First-principles data

Within r2SCAN, AgInS2 (silver indium sulfide) [R3m] is found to have a volume of 21.9 Å^3/atom. In the lab, AgInS2 (R-3m) shows a volume of 19.76 Å³/atom (diffraction).

Within r2SCAN, Ti2FeCoSi [Cm] is found to have a volume of 13.1 Å^3/atom.

BiScO2 [P-3] was studied in r2SCAN+rVV10, where its volume equals 16.9 Å^3/atom.

WMo3N6 [P63/mcm] was studied in r2SCAN, where its volume equals 10.7 Å^3/atom.